At the HISS level, the Al$_{5}$NiRh$_{6}$ (0 1 0) surface in Cmmm (slab thickness = 18.8 Å) shows a calculated E$_{gap}$ of 0.00 eV. At the r²SCAN level, a (110)-oriented film of FeN$_{2}$Sr (around 9 Å in thickness, indices relative to the ordered structure's axes) shows a calculated E$_{gap}$ of 0.00 eV. Experiment gives AgGaSe2 (Pna21) a band gap of 1.83 eV (nanostructure, UV-vis absorption edge extrapolation). At the r²SCAN level, orthorhombic AgGaSe$_{2}$ shows a calculated E$_{gap}$ of 0.96 eV. At the HSE06 level, the CN$_{2}$NbZr$_{2}$ (10-10) surface in P-3m1 (slab thickness = 11.1 Å) shows a calculated E$_{gap}$ of 0.00 eV. At the HISS level, SnTe$_{8}$TiZr$_{2}$ in P2/m shows a calculated E$_{gap}$ of 0.00 eV. According to HSE06, the Ir$_{4}$Rh$_{5}$ (1 0 0) surface in I4/mmm (slab thickness = 8.1 Å) has a calculated E$_{gap}$ of 0.00 eV. According to HSE06, the (0001) surface of TaSn2 in P6422 (9.8 Å film) has a calculated E$_{gap}$ of 0.00 eV. According to HSE06, a (100) film of PdAuSn6Sb2 (about 12 Å thick (on the ordered crystal's own axes), with In for the outermost Sn) has a calculated E$_{gap}$ of 0.00 eV. Measurements on GeHf2 (I4/mcm) find a band gap of 0 eV (metallic, no gap). According to WC, GeHf$_{2}$ in I4/mcm has a calculated E$_{gap}$ of 0.00 eV. At the vdW-DF3-opt1 level, the MgO$_{4}$Se (1 0 0) surface in I-4 (slab thickness = 5.4 Å) shows a calculated E$_{gap}$ of 3.80 eV. At the HISS level, a (110)-oriented film of Co$_{2}$Ir$_{3}$W (around 8 Å in thickness, indices relative to the ordered structure's axes) shows a calculated E$_{gap}$ of 0.00 eV. According to TASK, HNaS in Pmc2$_{1}$ has a calculated E$_{gap}$ of 5.56 eV. According to r²SCAN, CdMgS$_{3}$Zn in Imm2 has a calculated E$_{gap}$ of 2.54 eV. According to HSE06, a nanosheet of Br$_{2}$Pb$_{2}$S in Cmcm (1 monolayer) has a calculated E$_{gap}$ of 2.83 eV. According to MS-PBEl, the Ag$_{2}$Au$_{3}$In$_{2}$ (1 0 0) surface in C2/m (slab thickness = 11.8 Å) has a calculated E$_{gap}$ of 0.00 eV. According to HSE06+D3, a sheet of Mg2Al2Se3Te2 in P-3m1 (2 layers) has a calculated E$_{gap}$ of 2.67 eV. At the HSE06 level, a (110)-oriented film of Cu$_{2}$MnRb$_{2}$Te$_{4}$ (film thickness ~8 Å, plane indexed on the ordered lattice, Se replacing the outermost Te atoms) shows a calculated E$_{gap}$ of 0.00 eV. According to TM, Br$_{2}$OV in Immm (remark: doubtful: the gap is so narrow that the bands may be crossed or inverted) has a calculated E$_{gap}$ of 0.04 eV. At the MS0 level, Mg$_{5}$Zn in P-6m2 shows a calculated E$_{gap}$ of 0.00 eV. According to HISS, a (110)-oriented film of Al$_{2}$Ru$_{3}$W (approximately 8 Å thick, {110} in cubic notation, with gallium replacing the outermost aluminum) has a calculated E$_{gap}$ of 0.00 eV. At the GW (G0W0 from r²SCAN) level, the Ca$_{5}$MgS$_{6}$ (0 1 0) surface in C2/m (slab thickness = 11.8 Å) shows a calculated E$_{gap}$ of 4.23 eV. According to HISS+SOC, Ag2SnS2Se in Cmc21 has a calculated E$_{gap}$ of 1.57 eV. According to PBEsol, Zr3C2N in C2/m has a calculated E$_{gap}$ of 0.00 eV. According to PBEsol, the Ir$_{2}$NbSb$_{2}$Y (1 0 0) surface in Pmn2$_{1}$ (slab thickness = 8.9 Å) has a calculated E$_{gap}$ of 0.00 eV. According to SCAN+rVV10, the CdHgMgTe$_{3}$ (0 1 0) surface in Cm (slab thickness = 4.6 Å) has a calculated E$_{gap}$ of 2.14 eV. According to HSE06, a (100)-oriented film of Al$_{2}$Au$_{2}$Zr (approximately 8 Å thick, with Sn on the outermost Al sites) has a calculated E$_{gap}$ of 0.00 eV. According to HSE06, a (101) film of Nb4CrSi3 (about 9 Å thick, with V for the outermost Nb) has a calculated E$_{gap}$ of 0.00 eV. According to HSE06, the (010) surface of RbSbF3Br in P-1 (20.4 Å film) has a calculated E$_{gap}$ of 4.88 eV. According to PBEsol, the (10-10) surface of BaCu2Al in R-3m (7.4 Å film) has a calculated E$_{gap}$ of 0.00 eV. At the HISS level, FrYO2 in P63/mmc shows a calculated E$_{gap}$ of 4.63 eV. In experiments on bulk CN2Zn (I-42d), the band gap is 4.32 eV (indirect gap). At the HISS level, the CN$_{2}$Zn (1 1 0) surface in I-42d (slab thickness = 9.3 Å) shows a calculated E$_{gap}$ of 5.24 eV. According to HSE06, the CoLaN$_{3}$ (0 1 0) surface in C2/m (slab thickness = 4.0 Å) has a calculated E$_{gap}$ of 1.59 eV.